According to r²SCAN, Ba3Lu4O9 (R3) has a calculated band gap of 3.95 eV. As measured, it has a band gap of 5.64 eV (powder, diffuse reflectance). At the PBEsol level, SnGeSi4 (Imm2) shows a transverse speed of sound in a polycrystal of 3.663 km/s and an elastic Debye temperature of 427.6 K. At the PBEsol level, MgZn$_{2}$O$_{3}$ (I$\bar{4}$m2) (at p = 15 GPa) shows a volume of 10.8 Å³ per atom. At the WC level, SrInP (P3m1) shows a volume of 27.9 Å³ per atom. At the r2SCAN+D3(BJ) level, Re$_{4}$S$_{3}$Se$_{5}$ (P3m1) (in the W$_{4}$S$_{3}$Se$_{5}$ lattice) shows a density of states within about 0.4 eV of the Fermi level of 0.651 states/eV per atom, a spin polarisation near the Fermi level of 49.64 % and a largest spin moment on one atom of 0.723 μB. At the TM level, Ir$_{2}$TiAl$_{4}$ (R$\bar{3}$m) (in the Ir$_{2}$CuAl$_{4}$ lattice) shows a density of states within about 0.2 eV of the Fermi level of 0.315 states/eV per atom. At the rigid-ion Morse (force field) level, ZnTiO$_{3}$ (P$\bar{1}$) (-1% isotropic strain within the (001) plane) shows a volume of 13.9 Å³ per atom. At the r²SCAN level, β-Sn (under uniaxial strain of -2.4% in the [100] direction) shows a phonon-limited resistivity at 300 K of 11.2 μΩ cm. Experimentally, unstrained Sn (β (white tin), tetragonal, I41/amd) has a resistivity of 11.5 μΩ cm (293 K).